Computed values

Task: estimate the r²SCAN result for Sn3GeSe8 (C2, No. 5).
Answer: volume per atom 31.5 A^3/atom

Task: estimate the GGA-PBEsol result for K2NiBr5 (I4mm).
Answer: volume per atom 30.6 A^3/atom

Task: estimate the r²SCAN result for Ti4CN3 (P-3m1, No. 164).
Answer: volume per atom 9.7 A^3/atom

Q: What does r2SCAN+SOC give for VZrC (C2/m, No. 12)?
A: The volume per atom is 14.0 A^3/atom.

Task: estimate the SG4 result for RuB (P-6m2).
Answer: volume per atom 9.9 A^3/atom

Task: estimate the PBEsol+SOC result for Ge3Sn (P-3m1, No. 164).
Answer: volume per atom 25.9 A^3/atom

Task: estimate the r²SCAN result for Mg2Hg2S3Se (Pmm2, No. 25).
Answer: volume per atom 25.1 A^3/atom

Q: What does r²SCAN give for HfCoZn (Cmcm) (+1.5% uniaxial strain along [100])?
A: The volume per atom is 14.9 A^3/atom.

Task: estimate the HSE06 result for Nb5Ga (P2/m).
Answer: volume per atom 17.3 A^3/atom

Q: What does HSE12 give for lonsdaleite Si (-0.5% uniaxial deformation along [0001])?
A: The volume per atom is 19.9 A^3/atom.
Experimentally, unstrained Si (Fd-3m) has a volume of 20.02 Å³/atom (300 K, diffraction).

Task: estimate the r2SCAN+rVV10 result for Al3NiMo2 (R-3m, No. 166).
Answer: volume per atom 13.7 A^3/atom

Q: What does WC give for Ta3Ti (P4/mmm, No. 123)?
A: The volume per atom is 17.4 A^3/atom.

Q: What does HSE06 give for B2 RhAl (Pm-3m) (+1% uniaxial strain along [110])?
A: The volume per atom is 13.1 A^3/atom.

Q: What does MACE-MPA-0+D3(BJ) (machine-learned potential) give for SiC (Cmmm, No. 65) (remark: doubtful: it relaxed to a cell whose proportions differ from the given one's by over 8%)?
A: The volume per atom is 13.0 A^3/atom.
Experimentally, SiC (R3m) has a volume of 10.33 Å³/atom (diffraction).

Q: What does r²SCAN give for Pd4Ru2Sc3Zr3 (I4/mmm, No. 139) (+0.8% equibiaxial strain in (110))?
A: The volume per atom is 17.9 A^3/atom.

Task: estimate the GGA-PBEsol result for AlInAg2Pt2Ti2 (P-4m2, No. 115).
Answer: volume per atom 16.1 A^3/atom

Q: What does EAM (force field) give for Cu4Ti3 (I4/mmm, No. 139) (-2% equibiaxial strain in (001)) (remark: doubtful: it relaxed to a cell whose proportions differ from the given one's by over 8%)?
A: The volume per atom is 14.3 A^3/atom.
When unstrained Cu4Ti3 (I4/mmm) is measured, the volume is 13.86 Å³/atom (diffraction).

Q: What does GGA-PBEsol give for HfMgN2 (R-3m, No. 166)?
A: The volume per atom is 11.1 A^3/atom.

Q: What does r²SCAN give for TaNaSe2 (P-6m2, No. 187)?
A: The volume per atom is 20.3 A^3/atom.

Q: What does SevenNet-0 (machine-learned potential) give for La3InC (Pm-3m)?
A: The volume per atom is 28.8 A^3/atom.

Q: What does OFR2 give for hcp Ru (P63/mmc, No. 194)?
A: The volume per atom is 13.4 A^3/atom.
As measured, it has a volume of 13.55 Å³/atom (diffraction).

Q: What does sX-LDA give for BiAg2AsO6 (C2, No. 5)?
A: The volume per atom is 13.0 A^3/atom.

Q: What does r²SCAN give for MoTiGe2 (Imm2, No. 44)?
A: The volume per atom is 15.3 A^3/atom.

Q: What does r2SCAN+rVV10 give for InAlCu4Sc6 (I4/mmm, No. 139)?
A: The volume per atom is 18.1 A^3/atom.

Q: What does PET-OMat-S (machine-learned potential) give for AlGaY3N5 (I4mm, No. 107)?
A: The volume per atom is 13.2 A^3/atom.

Task: estimate the r2SCAN+D3(BJ)-ATM result for Ti3Ga (I4/mmm).
Answer: volume per atom 16.0 A^3/atom
In the lab, Ti3Ga (P63/mmc) shows a volume of 16.54 Å³/atom (diffraction).

Q: What does GGA-PBEsol give for MgAgCl3 (R-3) (+3% biaxial strain in the (0001) plane)?
A: The volume per atom is 22.4 A^3/atom.

Q: What does HSE06 give for ScGd3O (Pm-3m, No. 221) (P = 3 GPa) (remark: not the ground state)?
A: The volume per atom is 23.7 A^3/atom.

Task: estimate the AM05 result for MoNi3Zn2 (P4/mmm).
Answer: volume per atom 11.9 A^3/atom

Q: What does r²SCAN give for Cu3Pt (Cmmm, No. 65)?
A: The volume per atom is 12.6 A^3/atom.

Q: What does GGA-PBEsol give for Pd3W (I4/mmm, No. 139) (-1% uniaxial deformation along [110])?
A: The volume per atom is 14.5 A^3/atom.

Q: What does PET-MAD-S 1.6 (machine-learned potential) give for Ga5P4Sb (Imm2)?
A: The volume per atom is 21.7 A^3/atom.